1. CdSnO3 (R32), +1.6% biaxial strain in the (11-20) plane: GGA-PBEsol volume 13.2 Å3/atom
2. GeSi2O6 (No. 5): HSE06 hybrid DFT computed minimum vertical band gap 6.858 eV
3. ordered Ga0.25Al0.75Sb0.5As0.5 (No. 6), ε_[010] = +2%, uniaxial: GGA-PBEsol volume 26.1 Å3/atom
4. RbSn2As3O12 (No. 148), lattice fixed to that of RbSn2P3O12: GGA-PBEsol direction-averaged hole mass mh (harmonic mean) 2.518 m₀
5. ordered Sn0.5Si0.5C (No. 186): DFT-LDA average electron effective mass 0.32 m₀
6. HfSiGe2 (P3m1): GGA-PBE volume 25.5 Å3/atom
7. ordered Hf0.4Zr0.6O2 (No. 166), external pressure of 4 GPa: GGA-PBE cell length a 3.587 Å, c-axis length 43.93 Å, calculated density 8.046 g/cm3, nearest-neighbor distance averaged over all atoms 2.189 Å, minimum first-shell coordination distance d_min of O 2.177 Å, maximum distance from O to its first-shell neighbors 2.215 Å
8. cubic rhenium(VI) oxide: GGA-PBE cell length a 3.770 Å, calculated density 7.256 g/cm3, nearest-neighbor distance averaged over all atoms 1.885 Å [measured: a = 3.734 Å (simple cubic), density 7.43 g/cm³]
9. Li4Tl3GaSe8 (R3m): PET-OMAD-S (machine-learned potential) lowest optical-branch frequency at the BZ center (negative for an imaginary mode) 29.75 cm-1
10. In3B3N5As (No. 156): PET-OMAD-S (machine-learned potential) lowest optical-branch frequency at the BZ center (negative for an imaginary mode) -62.01 cm-1
11. ordered CdS0.5Te0.5 (No. 156), +3% biaxial strain parallel to (0001), zero out-of-plane strain: DFT-LDA (remark: without LO-TO splitting) highest Γ-point phonon frequency 249 cm-1
12. Cr2In (No. 139): GGA-PBEsol volume 14.1 Å3/atom
13. Ga2BAs3 (No. 44), (010) plane strained biaxially by -2%: DFT-LDA lowest optical-branch frequency at the BZ center (negative for an imaginary mode) 76.92 cm-1
14. BHfN2Cl (No. 119): GGA-PBEsol direction-averaged hole mass mh (harmonic mean) 0.955 m₀, GH 31.57 GPa, E_Hill 88.57 GPa, elastic stiffness constant C11 181.0 GPa, elastic stiffness constant C12 151.2 GPa
15. Cs2Zn3N2Se (No. 191), external pressure of 1.5 GPa: PET-OMAD-S+D3(BJ) (machine-learned potential) volume 25.8 Å3/atom
16. ordered MgTe0.25Se0.25S0.5 (No. 8): HSE06 hybrid DFT computed energy band gap 2.85 eV
17. W6GaAl (Pm-3), -2.4% uniaxial strain along [110]: GGA-PBEsol volume 15.1 Å3/atom
18. Ti4CN3 (No. 47), (001) plane strained biaxially by +3%: GGA-PBEsol average DOS within approximately ±0.2 eV of the Fermi level 0.388 states/eV per atom, strain energy Es 29.47 meV/atom, mean in-plane stress (negative in compression) 16.43 GPa
19. CaFCl (No. 129), (001) plane strained biaxially by -1.5%: DFT-LDA (remark: doubtful) direction-averaged hole mass mh (harmonic mean) 1.491 m₀
20. CsCl-type CoSi (Pm-3m): PW91 (remark: doubtful: it includes the strain energy of another functional's geometry) energy relative to the P213 phase 213.0 meV/atom
21. ZrSi2O6 (No. 21), (010) plane strained biaxially by +4.5%: PET-MAD-S 1.6 (machine-learned potential) volume 17.5 Å3/atom
22. zinc blende gallium mononitride: r2SCAN meta-GGA computed minimum vertical band gap 2.180 eV [measured: band gap 3.3 eV (zincblende, low temperature)]
23. rutile tin(IV) oxide, [001]–[100] shear strain: +3.6%: rigid-ion Morse (force field) (remark: without LO-TO splitting) highest Γ-point phonon frequency 859 cm-1 [measured: unstrained SnO2 (rutile, P42/mnm): highest zone-centre phonon 782 cm⁻¹ (single crystal, B2g)]
24. hexagonal Gd2O3 (P-3m1): HSE06 hybrid DFT (remark: doubtful: the k-points may have missed a band edge, or a crossing of bands) computed energy band gap 5.58 eV [measured: Gd2O3 (cubic, Ia-3): band gap 5.4 eV]
25. RuPd2Co3Si3 (No. 38): r2SCAN meta-GGA formation enthalpy -0.43 eV per atom
26. Cs4LiFeBr8 (P4/mmm): PET-OMat-S (machine-learned potential) formation enthalpy -1.45 eV per atom
27. NiAl5 (No. 123): EAM (force field) volume 15.8 Å3/atom
28. ordered Sn0.75Si0.75Ge0.5C (No. 156), ε_[1-100] = -1.5%, uniaxial: rev-vdW-DF2 average transverse strain 0.279 %
29. SnCuO2 (Imma): rev-vdW-DF2 volume 17.1 Å3/atom
30. MgRh6P4 (P-6m2), +2% biaxial strain in the (0001) plane: r2SCAN meta-GGA volume 13.9 Å3/atom [measured: unstrained MgRh6P4 (P-6m2): volume 13.69 Å³/atom (diffraction)]
31. Sn3S4Se2, two-dimensional structure, isotropic in-plane strain of +1.5%: GLLB-SC (remark: doubtful) average electron effective mass 0.38 m₀
32. FePtNi (No. 107): PET-OMat-S (machine-learned potential) formation enthalpy -0.11 eV per atom